Calculated properties

Formula  Space group  System  measured  Method  Remark  Result
AuLaO3  P21/m  -  -  BEEF-vdW  doubtful: it includes the strain energy of another functional's geometry  E_f -1.92 eV atom⁻¹
Y5Si3  P63/mcm  Pt substituting for Si, 1 in 12  -  LDA  -  density of electronic states g(E) within roughly 0.4 eV on either side of the Fermi level 0.757 states/eV per atom
K2PbSeTe  P21/m  (010) surface, 13.5 Å film  -  PET-MAD-S 1.6 (machine-learned potential)  -  E_surf 0.26 J/m^2
CrB-type NbB  -  -  a = 3.297, b = 8.722, c = 3.165 Å (on the paper's own axes), density = 7.57 g/cm³ (δ, orthorhombic, theoretical density)  r²SCAN  -  length of lattice vector a 3.297 Å; b-axis lattice constant 8.745 Å; c 3.165 Å; ρ 7.548 g cm⁻³; average nearest-neighbor distance ⟨d_NN⟩ 2.145 Å; mean bond length at the Nb site for 7-fold coordination 2.440 Å
Ge4Si5C3  P3m1  point defect Bi_Ge (site 1 of 4), 1 in 12  -  HSE06  -  density of electronic states g(E) within roughly 0.4 eV on either side of the Fermi level 0.075 states/eV per atom
TlFe2S3  Cmcm  -  -  LAK  -  density of electronic states g(E) within roughly 0.4 eV on either side of the Fermi level 0.599 states/eV per atom
MgTi  P4/nmm  (101) surface, 8.2 Å film  -  LDA  doubtful: it includes the strain energy of another functional's geometry  E_surf 1.44 J/m^2
tavorite FeLiSO4F  -  vanadium on the S site, 1 in 4  -  r2SCAN+rVV10  -  theoretical largest energy gap near the Fermi level 1.872 eV; theoretical HOMO-LUMO gap 0.000 eV
NaAsS2  Cc  point defect As_Na^0, 32-atom cell  undoped NaAsS2 (P21/c): band gap = 2.23 eV  HSE06  -  theoretical largest energy gap near the Fermi level 1.556 eV; theoretical HOMO-LUMO gap 1.556 eV
W3TaS7Te  P1  point defect Va_S^0 (site 4 of 7), 24-atom cell  -  LDA  -  density of electronic states g(E) within roughly 0.4 eV on either side of the Fermi level 0.200 states/eV per atom
Zr3C2Si  P63/mmc  point defect Va_Si^0, 36-atom cell, from the pure elements  -  PBEsol  -  E_form 2.24 eV
EuAgP  P63/mmc  neutral Eu vacancy, 24-atom cell, from the pure elements  -  PBEsol  -  E_form 2.90 eV
SnPtU  P-62m  (10-10)-oriented surface, 19.0 Å film  -  PBEsol  -  work function Φ 3.40 eV
KTe  P63/mmc  (11-20)-oriented surface, 13.9 Å film  -  LDA  doubtful: it includes the strain energy of another functional's geometry  E_surf 0.33 J/m^2
PdBaAs  P-6m2  (11-20)-oriented surface, 10.8 Å film  -  r²SCAN  -  work function Φ 3.31 eV
BaCo2Si2  I4/mmm  Ga substituting for Si, 1 in 10  -  SOGGA  -  substitution energy E_sub 0.81 eV